Calculated properties

| crystal | space group | case | functional | result | experiment |
|---|---|---|---|---|---|
| AsCsSe4Sr | P212121, No. 19 | - | r²SCAN+rVV10 | shear modulus 9 GPa; Young's modulus 23 GPa | - |
| BeGeN2 | P41212 | - | HSE | computed band gap 4.94 eV | BeGeN2 (Pmc21): band gap 4.9 eV (powder, diffuse reflectance) |
| O6Pt2Ti | Pbcn, No. 60 | temperature: 300, grain: 50 | Boltzmann equation in PET-MAD, on a structure that the potential relaxed and DFT didn't | mean lattice thermal conductivity at 300 K by the Boltzmann equation in a learned potential 27.40 W/(m K); lattice thermal conductivity in its best direction at 300 K by the Boltzmann equation in a learned potential 31.86 W/(m K); lattice thermal conductivity in its worst direction at 300 K by the Boltzmann equation in a learned potential 22.31 W/(m K); ratio of the best direction's lattice thermal conductivity to the worst's at 300 K by the Boltzmann equation in a learned potential 1.43; mean lattice thermal conductivity with one isotope of each element at 300 K by the Boltzmann equation in a learned potential 27.63 W/(m K); mean width of the phonons, as a share of their frequency, at 300 K by the Boltzmann equation in a learned potential 0.70 % | - |
| Mn3NF3 | Pm-3m | - | r²SCAN+U | magnetic moment 0.00 μB/atom | - |